HSE06 run on ScInSe3 in P3m1, #156, 2D sheet, 1 monolayer finished: calculated smallest direct gap = 1.580 eV
HSE03 run on vacancy-ordered double perovskite cesium hexaiodostannate(IV) finished: calculated widest gap near the Fermi level = 2.400 eV, calculated gap between filled and empty levels = 0.841 eV
r2SCAN run on PbMgSe2 in R-3m, (11-20) surface, 4.1 Å film finished: electron affinity = 2.82 eV
PBEsol run on BaC2N2S2 in C2/c finished: volume = 21.0 Å³/atom; vs lab value: volume = 21.29 Å³/atom (diffraction)
revPBE run on La2InGa11 in Cm finished: calculated band gap = 0.00 eV
PET-OMat-S (machine-learned potential) run on Ta2N in P-3m1 finished: energy of formation = -0.84 eV/atom; vs lab value: Ta2N (hexagonal): formation enthalpy = -272.4 kJ/mol (298 K)
TPSS run on YAlSc4In2N8 in C2/m, #12 finished: mean electron mass = 0.39 m_e
PW91 run on molybdenum (Mo), thin film exposing the (111) face, thickness ~13 Å, Au replacing the outermost Mo atoms finished: density of states within about 0.2 eV of the Fermi level = 0.707 states/eV per atom
PBEsol run on RuNi(11-20) surface in R-3m, #166, 9.1 Å thick layer finished: surface energy = 2.96 J/m2
WC run on La3TiO6 in P-62m finished: calculated band gap = 0.00 eV
LAK run on BiSbSeTe2 in R3m, #160, 2D sheet, 1 monolayer (remark: doubtful: differences from other cells or methods may come from unequal k-meshes, smearings or other settings) finished: hole mass (harmonic mean over directions) = 0.308 m_e
r2SCAN run on rock-salt yttrium antimonide(110) surface in Fm-3m, #225, 13.0 Å thick layer (remark: doubtful: it includes the strain energy of another functional's geometry) finished: surface energy = 1.13 J/m2
LDA run on magnesium tin nitride (MgSnN2) in P-6m2, #187, (11-20)-oriented surface, 3.7 Å thick layer (remark: doubtful: it includes the strain energy of another functional's geometry) finished: surface energy = 1.28 J/m2
r2SCAN run on Y2PtZn in P4/mmm, (110) surface, 7.5 Å film finished: calculated band gap = 0.00 eV
PBEsol run on YCrO3 in Pnma (remark: not the ground state) finished: calculated band gap = 0.98 eV
PBEsol+D3(BJ) run on Ca8Bi4SO in Cmmm, #65 finished: calculated band gap = 0.78 eV